{"compound": "2H-SiC", "space_group": "P6₃mc, no. 186", "system": "uniaxially strained by -1.2% along [1-100]", "method": "rSCAN", "computed energy band gap [eV]": 2.6, "experiment": "unstrained SiC (2H, P63mc): band gap = 3.3 eV (298 K, indirect, approximate)"}
{"compound": "trigonal ordered Mg₀.₅Hg₀.₅Se", "space_group": "P3m1, no. 156", "method": "WC", "computed energy band gap [eV]": 0.3}
{"compound": "orthorhombic GaAlO₂Cl₂", "space_group": "Pmm2, no. 25", "system": "constrained to the AlInO₂Cl₂ lattice", "method": "rVV10", "computed energy band gap [eV]": 3.2}
{"compound": "trigonal Sn₈EuCa₃", "space_group": "P-3m1, no. 164", "method": "HISS", "computed energy band gap [eV]": 0.0}
{"compound": "monoclinic HgZn₂AsI₃", "space_group": "Pm, no. 6", "system": "(010) biaxial strain, ε = +2.4%", "method": "HSE", "computed energy band gap [eV]": 1.6}
{"compound": "Mg3NBi", "space_group": "Pm-3m", "method": "HSE", "computed energy band gap [eV]": 1.3}
{"compound": "rhombohedral AlCdSbSe", "space_group": "R3m, no. 160", "system": "(0001) biaxial strain, ε = -3%", "method": "MN15-L", "computed energy band gap [eV]": 1.0}
{"compound": "rhombohedral Ga₄CdP₄Se", "space_group": "R3m, no. 160", "method": "GW (G0W0@PBE)", "computed energy band gap [eV]": 2.1}
{"compound": "rhombohedral ThNF", "space_group": "R-3m, no. 166", "method": "DD-RSH-CAM", "computed energy band gap [eV]": 4.2, "experiment": "band gap = 3.0 eV (approximate experimental value)"}
{"compound": "cubic PtSi", "space_group": "Pm-3m, no. 221", "method": "GW (G0W0@PBE)", "computed energy band gap [eV]": 0.0, "experiment": "PtSi (phase not stated): band gap = 0 eV (metallic, no gap)"}
{"compound": "orthorhombic Pt₂Nb", "space_group": "Immm, no. 71", "system": "+3% shear deformation between [100] and [001]", "method": "HSE", "computed energy band gap [eV]": 0.0}
{"compound": "trigonal Sn₂TiSr₂BaO₉", "space_group": "P3m1, no. 156", "method": "HSE", "computed energy band gap [eV]": 4.7}
{"compound": "rhombohedral Mo₂TiSi₂C₅", "space_group": "R3m, no. 160", "system": "(0001) biaxial strain, ε = +1%", "method": "HSE", "computed energy band gap [eV]": 0.0}
{"compound": "tetragonal B₂PAs", "space_group": "P-4m2, no. 115", "system": "under biaxial strain of +1.5% in the (100) plane, other dimensions fixed", "method": "HSE", "computed energy band gap [eV]": 1.7}
{"compound": "orthorhombic SiSO", "space_group": "I2₁2₁2₁, no. 24", "method": "HSE", "computed energy band gap [eV]": 4.8}
{"compound": "tetragonal In₂CdS₄", "space_group": "I-42m, no. 121", "method": "HSE", "computed energy band gap [eV]": 2.4, "experiment": "In2CdS4 (spinel, Fd-3m): band gap = 2.28 eV (300 K, indirect, allowed, optical)"}
{"compound": "orthorhombic InYS₃", "space_group": "Pnma, no. 62", "method": "r²SCAN+SOC", "computed energy band gap [eV]": 2.1}
{"compound": "HfTiSe4", "space_group": "P2/m", "system": "+2% biaxial strain in the (100) plane, other dimensions held", "method": "HSE06+D3(BJ)", "computed energy band gap [eV]": 0.3}
{"compound": "tetragonal Zn₄BeS₅", "space_group": "I-4m2, no. 119", "method": "HSE", "computed energy band gap [eV]": 3.7}
{"compound": "tetragonal ZrOSe", "space_group": "P4/nmm, no. 129", "method": "GGA-PBEsol", "computed energy band gap [eV]": 0.4}
{"compound": "CdLaAuGa", "space_group": "F-43m", "method": "SCAN", "computed energy band gap [eV]": 0.0}
{"compound": "orthorhombic ZnCd₃TeS₃", "space_group": "Pmm2, no. 25", "method": "r²SCAN", "computed energy band gap [eV]": 1.2}
{"compound": "rhombohedral ordered ZnS₀.₆Se₀.₄", "space_group": "R-3m, no. 166", "method": "r²SCAN", "computed energy band gap [eV]": 0.0}
{"compound": "AlB3Sb3As", "space_group": "Pm", "method": "GGA-PBEsol", "computed energy band gap [eV]": 0.0}
{"compound": "rhombohedral CaLiCl₃", "space_group": "R3c, no. 161", "method": "r²SCAN", "computed energy band gap [eV]": 6.6}
{"compound": "TaMoAu2", "space_group": "Pmmm", "system": "on the lattice of TaMoIr2", "method": "HSE", "computed energy band gap [eV]": 0.0}
{"compound": "BeZnS2", "space_group": "R3m", "system": "-1.6% biaxial strain in the (0001) plane", "method": "HSE", "computed energy band gap [eV]": 3.7}
{"compound": "cubic AlInYLa", "space_group": "F-43m, no. 216", "system": "constrained to the LaYInZn lattice", "method": "r²SCAN", "computed energy band gap [eV]": 0.0}
{"compound": "Cd2Mg3S2Te3", "space_group": "R3m", "system": "+1% biaxial strain in the (0001) plane", "method": "rSCAN", "computed energy band gap [eV]": 1.1}
{"compound": "orthorhombic Hf₂GeSiO₈", "space_group": "Cmm2, no. 35", "system": "constrained to the Hf₂SnSiO₈ lattice", "method": "r²SCAN", "computed energy band gap [eV]": 3.0}
{"compound": "Hg6SeSTe4", "space_group": "C2", "method": "HSE", "computed energy band gap [eV]": 1.5}
{"compound": "Si4GeSn3", "space_group": "Pmm2", "method": "HSE", "computed energy band gap [eV]": 0.4}